DFT results

At the HSE06+D3(BJ) level, InBi3S6 (R-3m) (R-3m configuration, 0% heteroatomic pairs) shows a computed band gap of 1.0 eV.
According to r2SCAN+rVV10, CaMgCo4 (F-43m) (+1.5% uniaxial strain along [001]) has a mean density of states in a window of roughly ±0.2 eV centred on EF of 0.778 states/eV per atom, a spin polarisation near the Fermi level of -72.07 % and a maximum local spin moment of 1.714 μB.
According to SOGGA, Li3Pt12Co (P4/mmm) has a net magnetic moment μ of 0.2 Bohr magnetons per atom.
According to LDA+U, La2NiO4 (I4/mmm) (+4.5% uniaxial strain along [001], other dimensions held) (remark: not the ground state) has a net magnetic moment μ of 0.3 Bohr magnetons per atom.
At the SCAN level, Rb2CsPO4 (I-42m) shows an effective mass of electrons of 0.46 m_e.
According to r2SCAN+D3(BJ), C22H8S6 (P-1) (at 1 GPa) has a computed Eg (direct) of 1.127 eV.
At the PBEsol level, TiTe3 (P4/mmm) (-2% isotropic strain within the (110) plane) shows a unit-cell parameter a of 4.239 Å, a unit-cell parameter c of 5.932 Å, a D_calc of 6.714 g/cm³, an average nearest-neighbour interatomic distance of 2.951 Å, a d_min(Te–first shell) of 2.951 Å and a longest Te–X distance (X = first-shell neighbor) of 3.042 Å.
At the MACE-MPA-0 (machine-learned potential) level, AlZn7Eu2 (P-4m2) (under uniaxial strain of +2% in the [110] direction) shows a mean atomic volume of 20 Å³/atom.
At the PBEsol level, Sn2AuCuLa (I-4m2) shows a mean atomic volume of 23 Å³/atom.
At the MACE-MPA-0 (machine-learned potential) level, PbTiScN (P-3m1) (P-3m1 configuration, 17% heteroatomic pairs) shows a ΔE relative to the P-3m1 ordered structure (0% unlike pairs) of -14.63 meV/atom.
At the PBE+U level, SnFe3Cs2F12 (R-3m) shows a mean atomic volume of 18 Å³/atom.
At the HLE16 level, MgPb3S4 (P4/mmm) (+3% biaxial strain in (001), no Poisson relaxation) shows a hole eff. mass (directional harmonic avg.) of 0.270 m_e.
According to r2SCAN, SrGeCl6 (Fm-3m) has an effective mass of electrons of 0.51 m_e.
According to MACE-MPA-0 (machine-learned potential), Nb4Cr (I4/m) has a mean atomic volume of 17 Å³/atom.
According to PBEsol, Cu3Co3Fe2 (P-4m2) (under uniaxial strain of -1% in the [110] direction) has a mean atomic volume of 11 Å³/atom.
According to PET-OMat-S (machine-learned potential), FeK2F5 (P4/mmm) has a mean atomic volume of 18 Å³/atom. Experimentally, FeK2F5 (C2/m) has a volume of 15.10 Å³/atom (296 K, diffraction).